- NbWS4 in C2/m, No. 12: DFT (LDA) (remark: doubtful) density of states within about 0.4 eV of the Fermi level 0.431 states/eV per atom
- InAlNSb in R3m, No. 160, Se(N) center, 14.3% Se substitution: DFT (LDA) lattice constant a 3.944 Å, lattice constant c 19.39 Å, mean distance from the doped site to its nearest neighbour 2.399 Å, change in volume per atom 5.399 %
- hafnium trisulfide (HfS3) in P2_1/m, No. 11, ultrathin sheet, 1 layer thick: r²SCAN+D3(BJ) calculated band gap 1.48 eV [measured: bulk HfS3 (monoclinic P2_1/m, P21/m): band gap = 2.45 eV (single crystal, UV-VIS absorption)]
- C14 TaCo2 in P63/mmc: r²SCAN+rVV10 calculated band gap 0.00 eV
- Ru3Co in Imm2, No. 44: DFT-PBEsol density of states within about 0.2 eV of the Fermi level 1.032 states/eV per atom, mean Fermi velocity 3.971 10⁵ m/s, spin polarisation near the Fermi level 4.74 %, largest spin moment on one atom 0.701 μB
- SrCdSnH2(11-20) surface in P3m1, No. 156, 11.9 Å thick: DFT-HSE06 calculated smallest direct gap 1.058 eV
- wurtzite cadmium sulfide(11-20) surface, 8.3 Å thick: DFT-PBEsol mean distance to the nearest neighbour 2.469 Å, distance between the film's outermost nuclei 6.517 Å, shortest distance between two atoms 2.443 Å
- InGaAl2P4 in P-42m, Sn substituting for In, 1 in 4: DFT-PBE calculated widest gap near the Fermi level 1.433 eV, calculated gap between filled and empty levels 0.000 eV
- Sb2STe2, V(Sb)^{×} center (6-fold site) in a sheet, relative to the pure elements, supercell of 35 atoms: DFT-PBE (remark: doubtful: it includes the strain energy of another functional's geometry) formation energy 1.40 eV
- Ni9Al2Ge in P-3m1, (0001) surface, 6.1 Å film: DFT-r2SCAN magnetic moment 0.31 μB/atom
- Na2CdCl4 in Pbam, (010) surface, 5.9 Å film: DFT-PBEsol ionization potential 6.99 eV
- Ta3N5 in Cmcm: HSE06@PBE calculated smallest direct gap 2.637 eV
- Ti3NbLi4 in Im-3m, No. 229: DFT-PBE calculated band gap 0.00 eV
- NaCl-type hafnium carbide(001) surface, 7.0 Å thick: DFT-PBE surface energy 1.77 J/m2 [measured: HfC (phase not stated): mean surface energy = 1.825 J/m² (1773 K, multiphase equilibrium)]
- L10 CoPt in P4/mmm, (110) surface, 7.5 Å film: DFT-PBEsol magnetic moment 1.17 μB/atom
- α-quartz silica: PBE0@PBE calculated smallest direct gap 8.759 eV [measured: SiO2 (P42/mnm): optical gap = 8.75 eV (single crystal, 290 K, optical absorption threshold)]
- ferric oxide (Fe2O3) in R-3c, No. 167: LDA+U density of states within about 0.4 eV of the Fermi level 0.348 states/eV per atom, spin polarisation near the Fermi level 12.43 %, largest spin moment on one atom 4.105 μB [measured: Fe2O3 (α, R-3c): ordered moment = 4.9 μB (for Fe, 4.2 K)]
- ZrTiSi2 in Pmn21, neutral N interstitial, 32-atom cell: DFT-PBEsol density of states within about 0.4 eV of the Fermi level 0.380 states/eV per atom
- HfWN in P31m, No. 157, Hf(i)^{×} center, relative to the pure elements, supercell of 27 atoms: SevenNet-0 (machine-learned potential) formation energy 4.35 eV
- α-SnO in P4/nmm, sheet, 4 layers: PBE+D3(BJ) electron affinity 3.92 eV [measured: SnO (P4/nmm): electron affinity = 3.8 eV (printed film about 4 nm thick, UPS)]
- TiSSe in R3m, No. 160, ultrathin sheet, 3 ML: PBE+D3(BJ) cleavage energy 0.55 J/m2
- epsilon-FeSi-type nickel monosilicide(001) surface, 6.7 Å thick: DFT-PBEsol surface energy 1.13 J/m2
- B20 iron monosilicide(001) surface, 6.6 Å thick: optB88-vdW (remark: doubtful: it includes the strain energy of another functional's geometry) surface energy 2.48 J/m2
- RbLuOS in R3m, No. 160, Rb(i)^{×} center, supercell of 28 atoms: DFT-PBE calculated widest gap near the Fermi level 1.965 eV, calculated gap between filled and empty levels 0.000 eV
- Li2O in Fm-3m: DFT-r2SCAN static dielectric constant 7.0 [measured: static permittivity = 6 (at 7-15 GHz, before irradiation, microwave cavity perturbation)]
- PtNiZn2, (110)-oriented film, thickness ≈ 9 Å, indexed as {101} in the underlying tetragonal cell, Cu substituted for the outermost Ni: DFT-PBEsol mean distance to the nearest neighbour 2.545 Å, height between the outermost atoms 6.747 Å, distance from a replaced site to the nearest atom of the rest of the film 2.512 Å
- Bi2Sb2SeSTe4, ultrathin sheet: DFT-PBE (remark: doubtful) ionization potential 5.74 eV
- zincblende Si0.5Ge0.5(110) surface, H-terminated 7.8 Å slab: PBE0@PBE electron affinity 2.76 eV
- aluminum nitride (AlN), (10-10) slab, 16.3 Å thick: DFT-r2SCAN electron affinity 2.53 eV [measured: AlN (wurtzite, P63mc): electron affinity = 1.9 eV (298 K)]
- orthorhombic MnP in Pnma, (001) surface, 11.7 Å film: DFT (LDA) calculated band gap 0.00 eV [measured: bulk MnP (Pnma): band gap = 0 eV (a metal, no gap)]
- α-cristobalite germanium dioxide(001) surface, 7.3 Å thick: HSE06@PBE ionization potential 9.52 eV
- ScIn2GaO6 in R3, No. 146: DFT-PBE lattice constant a 5.386 Å, lattice constant c 14.43 Å